Simulation summary

| compound | symmetry | system | method | remark | result | experiment |
|---|---|---|---|---|---|---|
| NbP | I41md | - | PET-OMAD-S (machine-learned potential) | - | wavenumber of the lowest-lying optical phonon at the Brillouin zone centre (negative if imaginary) 169.9 cm⁻¹ | - |
| TiCo | Pm-3m | at 12 GPa | PET-OMat-S (machine-learned potential) | - | volume 12.4 Å^3/atom | - |
| gamma-TaNO | - | -1% uniaxial strain parallel to [010] | PBEsol | - | volume 13.4 Å^3/atom | unstrained TaNO (C2/m): volume 13.51 Å³/atom (diffraction) |
| orthorhombic NaOH | - | - | PBE | - | calculated energy gap 2.85 eV | - |
| Cs2Sn2Cl3Br3 | P-4m2 | - | PBE | - | volume 38.5 Å^3/atom | - |
| Ir2Se3 | Pbcn | under biaxial strain of +1.5% in the (001) plane | PBEsol | - | maximum first-shell Ir–neighbour separation r_max 2.537 Å; perpendicular strain ε⊥ along the (001) normal -1.332 % | - |
| SnS | - | sheet | LDA | - | E_vac − E_CBM 3.47 eV | - |
| ZrSnSSe3 | P3m1 | - | CHGNet 0.3.0+D3(BJ) (machine-learned potential) | - | volume 23.8 Å^3/atom | - |
| stishovite (SiO2) | P42/mnm | - | PBE | - | formation energy from the elements -2.59 eV/atom | formation enthalpy -3.0207 eV/atom (stishovite, 298 K) |
| SrMnSbF | P4/nmm | under biaxial strain of -0.75% in the (001) plane | PBE | - | maximum local spin moment 4.266 μ_B | - |
| WSnSe4 | P3m1 | - | rev-vdW-DF2 | - | cell length a 3.628 Å; cell length c 12.42 Å; density 7.250 g/cc; average nearest-neighbor distance 2.641 Å | - |
| ZrGeN2 | P4/mmm | - | PBEsol | - | elastic Debye temperature θD 507.4 K | - |
| PdNi3Si2 | P-3m1 | - | PET-OMat-S (machine-learned potential) | - | formation energy from the elements -0.50 eV/atom | - |
| Sn2SeTe | Pmn21 | - | LDA | doubtful | average electron effective mass 0.23 m_0 | - |
| Li2Co3NbO8 | P6_3mc | uniaxially strained by +2.4% along [11-20], zero transverse strain | PBE | doubtful | calculated energy gap 0.78 eV | - |
| SrTiO3 | P6_3/mmc | under biaxial strain of +3.6% in the (0001) plane | PBE0 | - | calculated direct gap Eg,dir 3.865 eV | unstrained SrTiO3 (cubic perovskite, Pm-3m): smallest direct gap 3.75 eV (Γ-Γ) |
| BaTi3O6 | P4/mmm | pressurized to 6 GPa | PBEsol | - | density of electronic states g(E) within roughly 0.2 eV on either side of the Fermi level 0.427 states/eV per atom; DOS spin polarization near EF 61.38 %; maximum local spin moment 1.430 μ_B | - |
| Ta2NbC3 | P-3m1 | - | r²SCAN+D3(BJ) | - | formation energy from the elements -0.74 eV/atom | - |
| CaAl2HfO6 | R32 | pressurized to 5 GPa | PBE | - | calculated direct gap Eg,dir 4.026 eV | - |
| Al2AsSb | P3m1 | - | PBE | - | c13 25.58 GPa; c33 121.6 GPa; c44 27.18 GPa | - |
| Ni3TeO6 | R3 | - | PBEsol | - | magnetic moment per atom 0.20 μB/atom | - |
| Zn2Cd4SeTe5 | Pmm2 | - | r2SCAN | - | average electron effective mass 0.10 m_0 | - |
| ferberite (FeWO4) | - | -0.8% uniaxial strain parallel to [001] | PBE | - | maximum first-shell O–neighbour separation r_max 2.135 Å; ⟨ε⊥⟩ 0.250 % | - |
| In7GaTe4Se4 | Pm | -1% uniaxial strain parallel to [100] | r²SCAN+D3(BJ) | - | maximum first-shell Ga–neighbour separation r_max 2.637 Å; ⟨ε⊥⟩ 0.289 % | - |